Computed values

| Compound | Space group | System | observed | Functional | Remark | Calculated band gap [eV] |
|---|---|---|---|---|---|---|
| rhombohedral Ba3La3YO9 | R3 | - | - | HISS+SOC | - | 5.04 |
| tetragonal CaMgBiH | P4/nmm | - | - | LDA | doubtful: the gap is so narrow that the bands may be crossed or inverted | 0.06 |
| triclinic AgZnGaTe3 | P1 | - | - | DD-PBE0 | - | 0.63 |
| cubic SrCaAuAs | F-43m | - | - | PBE0 | - | 1.21 |
| Al5NP4 | R3m | - | - | AM05 | - | 0.63 |
| cubic Cr2Ni | Fd-3m | - | - | optPBE-vdW | - | 0.00 |
| monoclinic Ga4AlAs2Sb3 | Cm | - | - | GAM | - | 0.00 |
| tetragonal Cs2Na2SeTe | P4mm | - | - | HSE06 | - | 2.82 |
| monoclinic Hf2ZrS6 | Cm | uniaxial [100] strain of +2% | - | HSE06 | - | 1.80 |
| cubic Mg6In2N | Fm-3m | - | - | HSEsol | - | 0.00 |
| Ba2Lu2O5 | P4/mmm | - | - | SCAN+rVV10 | - | 2.28 |
| orthorhombic Sn4SSe3 | Pmmm | - | Sn4SSe3 (alloy, Pnma): band gap 0.99 eV (77 K) | optB88-vdW | - | 0.00 |
| orthorhombic RbC2N2I3 | Pmmn | - | - | HSE06 | - | 4.15 |
| rhombohedral Ti2IrN | R-3m | - | - | HISS | - | 0.00 |
| Hf3NbC4 | Cmmm | - | - | HSE06 | - | 0.00 |
| hexagonal BaZnOS | P6_3mc | - | BaZnOS (orthorhombic): band gap 3.9 eV | HISS+SOC | - | 4.13 |
| hexagonal Ni3Ag2Bi | P-6m2 | fixed Ni3In2Bi cell | - | HISS | - | 0.00 |
| MgSc2Ga | Fm-3m | - | - | BLYP | - | 0.00 |
| InSbSeTe2 | C2/m | +3% uniaxial strain along [010], other dimensions held | - | HISS | - | 0.49 |
| NaCaInF6 | P3 | - | - | HSE06 | - | 6.80 |
| triclinic Sb4O7 | P-1 | fixed Bi4O7 cell | - | HSE06 | - | 3.49 |
| Zn4S3Se | P-4m2 | - | - | r2SCAN+D3(BJ) | - | 2.46 |
| ScNbO4 | Pnc2 | on the lattice of AlNbO4 | unstrained ScNbO4 (monoclinic wolframite-type, P2/c): band gap 4.8 eV (powder, UV-vis diffuse reflectance) | HISS | - | 5.57 |
| trigonal Ga2AlPAs2 | P3m1 | -0.75% isotropic strain within the (0001) plane | - | HSE06 | - | 1.88 |